Computed values

[r2SCAN meta-GGA] NbTiC2 (space group C2/m), (31-1) surface: work function = 3.70 eV
[HSE06 hybrid DFT] rhombohedral KNbO3 (space group R3m): computed minimum direct band gap = 4.63 eV
[r2SCAN meta-GGA] Ga5Pd13 (space group C2/m): average volume per atom = 14.7 Å³ per atom
[r²SCAN+U] Al2ZnO4 spinel (space group Fd-3m): magnetic moment = 0.00 μB per atom
[r2SCAN meta-GGA] Ti3Pd5 (space group P4/mmm): computed bandgap = 0.00 eV
[r2SCAN meta-GGA] W2O5 (space group Cmmm): E_form = -2.19 eV/atom [expt.: W2O5 (phase not stated): formation enthalpy -337.9 kcal/mol (298 K)]
[r2SCAN meta-GGA] La7Ge3 (space group P6_3mc): magnetic moment = 0.00 μB per atom
[r²SCAN+rVV10] Sn2CuSb3 (space group P-3m1): average volume per atom = 25.3 Å³ per atom
[the study of adsorption in HSE06+D4 (starting from r²SCAN+rVV10's structures)] Ga4CdSb4Se (space group R3m), (11-20) surface (remark: at this coverage): adsorption energy of hydrogen from HSE06 with the D4 dispersion correction = 0.80 eV
[r2SCAN meta-GGA] Ga3Au3Li (space group R-3), (21-31) surface: work function = 3.93 eV
[r2SCAN meta-GGA] GaDy3O6 (space group Cmc2_1) (remark: 4f levels left out): computed bandgap = 4.30 eV
[r2SCAN meta-GGA] RhTiSi (space group Pnma), (112) surface: work function = 4.52 eV
[r2SCAN meta-GGA] InCdF5 (space group C2/c), (110) surface: ionization potential = 9.31 eV
[HSE06 hybrid DFT] Ga4Bi2O9 (space group Pbam): computed minimum direct band gap = 4.39 eV, density = 7.10 g cm⁻³, decomposition energy ΔE_d (compound minus competing phases) = -22 meV/atom [expt.: band gap 2.75 eV (powder)]
[DD-r²SCANH with spin-orbit coupling] Cu7PS6 (space group P2_13): computed bandgap = 1.77 eV
[r²SCANh] SnZn31O16Se16 (space group C2): computed bandgap = 1.13 eV
[r2SCAN meta-GGA] Pd3RhSi8 (space group Pm-3m), (100) surface: work function = 4.43 eV
[r2SCAN meta-GGA] Ta4TiS10 (space group C2/m): density = 5.93 g cm⁻³, decomposition energy ΔE_d (compound minus competing phases) = 12 meV/atom, cohesive energy (E_coh) = 5.65 eV/atom, density of states at the Fermi level = 0.43 per eV per atom
[r²SCAN, at 300 K with vibrations] clinopyroxene CaZnGe2O6 (space group C2/c): equilibrium volume at 300 K (r2SCAN + phonons) = 12.10 Å³ per atom [expt.: volume 12.01 Å³/atom (298 K, diffraction)]
[r²SCAN+rVV10] Ta8SrCs15I48 (space group C2): density = 5.30 g cm⁻³, decomposition energy ΔE_d (compound minus competing phases) = 18 meV/atom, cohesive energy (E_coh) = 3.22 eV/atom, density of states at the Fermi level = 0.10 per eV per atom
[a fit to the RPA's screening (on r²SCAN's bands)] Mg2C (space group Fm-3m): inverse screening length = 1.24 Å⁻¹
[r2SCAN meta-GGA] Ti2HfN4 (space group Cmcm), Al interstitial defect: Al–host binding energy for a single guest atom = 1.85 eV, voltage on addition of one Al atom = 0.62 V, change in cell volume induced by one extra aluminum atom = 12.3 Å^3, net spin moment change of the simulation cell after inserting one aluminum atom = 0.00 Bohr magnetons
[the study of a defect (r²SCAN, against HSE06's band edges)] Sc2Mo3O12 (space group Pbcn), interstitial Al: defect formation enthalpy at mid-gap E_F under the growth conditions most favourable to the defect = 0.70 eV, interstitial formation energy at mid-gap (elemental reference) = -4.04 eV
[r2SCAN meta-GGA] La3Ni3Si7 (space group Amm2), (110) surface, no spin: work function = 3.70 eV
[RPBE] MnB4 (space group Pnnm), (101) surface: E_ads(N) from RPBE = -0.62 eV
[r2SCAN meta-GGA] IrFeO4 (space group I4_1md), (301) surface: surface energy σ = 1.44 J/m^2
[r2SCAN meta-GGA] Cu2Sc (space group I4/mmm): minimum site-exchange energy of two unlike atoms = 1.84 eV
[r2SCAN meta-GGA] BaAu3Bi3 (space group P63/m), (10-10) surface: work function = 4.21 eV
[r2SCAN meta-GGA] Ga2Ca5As6 (space group Pbam): shear modulus of elasticity = 37 GPa, elastic modulus (E) = 91 GPa
[r2SCAN meta-GGA] Pd2ScCa (space group P4/mmm), (110) surface: surface energy σ = 0.97 J/m^2
[r2SCAN meta-GGA] PtFe4 (space group I4/m), N interstitial defect: N–host binding energy for a single guest atom = -0.73 eV, change in cell volume induced by one extra nitrogen atom = 8.7 Å^3, net spin moment change of the simulation cell after inserting one nitrogen atom = 0.02 Bohr magnetons
[r²SCAN+rVV10] wurtz-stannite CdLi2GeS4: magnetic moment = 0.00 μB per atom